Within DFT (PBEsol), orthorhombic La3LuRu4Sn2 intermetallic (Amm2) is found to have a ρ_calc of 9.399 g/cm³, an average nearest-neighbor distance of 2.705 Å, a cell length a of 4.377 Å, a lattice parameter b of 10.01 Å, a c of 9.945 Å and an average distance from the Ru site to its first coordination shell of 2.887 Å. rhombohedral Sc4RhPt2Ga intermetallic (R-3m) was studied in MACE-MPA-0 (machine-learned potential), where its B_0 equals 115 GPa. InGaAsSb (P4/mmm) (at 1 GPa) was studied in r2SCAN meta-GGA, where its cell length a equals 4.006 Å, its c equals 5.806 Å, its ρ_calc equals 6.795 g/cm³, its average nearest-neighbor distance equals 2.833 Å, its d_min(In–first shell) equals 2.833 Å and its distance from In to its farthest first-shell neighbor equals 2.903 Å. Within DFT (PBEsol), Re4Fe7RhSi4 (P-43m) is found to have an electronic density of states near the Fermi level (within about 0.4 eV) of 0.817 states/eV per atom, a spin polarization near E_F of 44.23 % and a largest on-site spin moment of 1.439 μB. Within r²SCAN+D3(BJ), tetragonal OI2 (I41/amd) (under an applied pressure of 0.5 GPa) (remark: doubtful) is found to have a c of 9.048 Å, an average nearest-neighbor distance of 2.094 Å and an average distance from the I site to its first coordination shell of 2.094 Å. L10 CoPt (P4/mmm) was studied in OFR2, where its mean atomic volume equals 13.0 Å^3/atom. When CoPt (P4/mmm) is measured, the volume is 13.34 Å³/atom (diffraction). Within r²SCAN+rVV10, monoclinic C6H4BrNO3 (P21/c) (under an applied pressure of 3 GPa) is found to have a calculated lowest direct bandgap of 1.443 eV. KFeF6 (R-3) (on the lattice of KOsF6) was studied in DFT (PBEsol), where its average nearest-neighbor distance equals 1.914 Å and its mean bond length between the Fe site and its 6 nearest neighbours equals 1.773 Å. monoclinic Bi2GaS4I (C2/m) was studied in DFT (PBEsol) (remark: doubtful), where its direction-averaged hole mass m_h (harmonic mean) equals 0.939 m0. bcc W was studied in vdW-DF2, where its electronic density of states near the Fermi level (within about 0.2 eV) equals 0.494 states/eV per atom, its ⟨v_F⟩ equals 7.605 10⁵ m/s and its relative energy E_rel (reference: Pm-3n structure) equals -90.06 meV/atom. Within DFT-LDA, tetragonal Pb4MgSeTe4 (I4/mmm) is found to have a m_e* of 0.16 m0. orthorhombic Ba3Ge2Si2 (Immm) (+2.25% biaxial strain parallel to (001)) was studied in DFT (PBEsol), where its electronic density of states near the Fermi level (within about 0.2 eV) equals 0.606 states/eV per atom, its ΔE vs. the undeformed cell equals 7.088 meV/atom and its average in-plane normal stress (+ tensile, − compressive) equals 1.801 GPa. rhombohedral palladium cobalt silicide PdCo2Si4 (R-3m) was studied in MACE-MPA-0 (machine-learned potential), where its second-order elastic constant C44 equals 71.87 GPa, its isotropic Poisson ratio (VRH) equals 0.338, its polycrystalline longitudinal sound velocity equals 6.184 km/s, its transverse acoustic velocity v_T in polycrystalline form equals 3.058 km/s and its θ_D^el equals 427.2 K. Within PBEsol+DMFT, orthorhombic FeCo3Ni2 intermetallic (Amm2) is found to have a largest long-lived d-shell local moment in the paramagnetic state of 1.624 μB, a largest unscreened (instantaneous) d-shell local moment of 2.307 μB and a mass enhancement m*/m of 2.376. orthorhombic Sr4TaNbN2O6 (Amm2) was studied in TASK (remark: doubtful), where its direction-averaged hole mass m_h (harmonic mean) equals 0.554 m0. Within DFT (PBEsol), tetragonal Nb3MoRu2 intermetallic (P4/mmm) (remark: without LO-TO splitting) is found to have a highest optical phonon frequency at Γ of 249 1/cm. Within MACE-MPA-0 (machine-learned potential), tetragonal CoPd4Ni2Fe intermetallic (P4mm) is found to have a B_0 of 177 GPa. Within rVV10+SOC, cubic Laves phase HfW2 (remark: without LO-TO splitting) is found to have a highest optical phonon frequency at Γ of 267 1/cm. tetragonal CoIr4Fe3 intermetallic (I4/mmm) was studied in PBEsol+SOC, where its electronic density of states near the Fermi level (within about 0.4 eV) equals 1.298 states/eV per atom, its largest on-site spin moment equals 2.100 μB and its maximum on-site orbital magnetic moment (absolute value) equals 0.082 μB. tetragonal MnCoSn intermetallic (I4mm) was studied in LDA (VWN), where its magnetic moment per atom equals 1.46 Bohr magnetons per atom. In the lab, MnCoSn (Ni2In type, P63/mmc) shows a saturation moment per atom of 0.7 μB. Within r2SCAN meta-GGA, tetragonal MnCdNi2 intermetallic (I4/mmm) (in the unit cell of MnCdAl2) is found to have a magnetic moment per atom of 0.00 Bohr magnetons per atom. Within DFT (PBEsol), Ti3HfNb2GeSi2 (Amm2) is found to have a formation enthalpy of -0.73 eV/atom. Within DFT (PBEsol), cubic La2SbSe (Fd-3m) (+1.2% biaxial strain parallel to (001)) is found to have an electronic density of states near the Fermi level (within about 0.4 eV) of 0.461 states/eV per atom, a ΔE vs. the undeformed cell of 4.529 meV/atom and an average in-plane normal stress (+ tensile, − compressive) of 1.962 GPa. Within N12, triclinic indium zirconium telluride In4ZrTe4 (P-1) (under uniaxial strain of -1% in the [001] direction) is found to have a ΔE vs. the undeformed cell of 0.489 meV/atom and a longitudinal stress in uniaxial tension (+) or compression (−) of -0.429 GPa. Within PET-OMat-S (machine-learned potential), Li2ThAs2 (P-3m1) (remark: without LO-TO splitting) is found to have a highest optical phonon frequency at Γ of 340 1/cm. Within BEEF-vdW, tetragonal iron nickel boride Fe2NiB (I-4) is found to have a magnetic moment per atom of 1.17 Bohr magnetons per atom. rhombohedral SrPdSb2O6 (R3) was studied in HSE06 hybrid DFT, where its calculated lowest direct bandgap equals 1.756 eV and its direction-averaged hole mass m_h (harmonic mean) equals 4.413 m0. monoclinic tin fluoride SnF4 (C2/c) (under an applied pressure of 3 GPa) was studied in r²SCAN+D3(BJ), where its m_e* equals 0.50 m0. rhombohedral lanthanum aluminum telluride La2AlTe (R-3m) was studied in DFT (PBEsol), where its formation enthalpy equals -0.82 eV/atom. LiLuO2 (I41/amd) (-0.75% biaxial strain in the (110) plane) was studied in HSE06 hybrid DFT, where its cell length a equals 4.354 Å, its c equals 10.09 Å, its ρ_calc equals 7.428 g/cm³, its average nearest-neighbor distance equals 2.193 Å, its d_min(Lu–first shell) equals 2.193 Å and its distance from Lu to its farthest first-shell neighbor equals 2.258 Å. As measured, unstrained LiLuO2 (tetragonal, I41/amd) has a = 4.37, c = 9.9 Å (powder). Within r2SCAN meta-GGA, orthorhombic barium cobalt zinc nitride Ba2CoZnN2 (Pmmm) is found to have a magnetic moment per atom of 0.00 Bohr magnetons per atom. hexagonal PuNi5 intermetallic (P6/mmm) (+0.5% biaxial strain parallel to (0001)) was studied in r2SCAN meta-GGA (remark: doubtful), where its mean atomic volume equals 13.4 Å^3/atom. Measurements on unstrained PuNi5 (P6/mmm) find a volume of 13.62 Å³/atom (diffraction).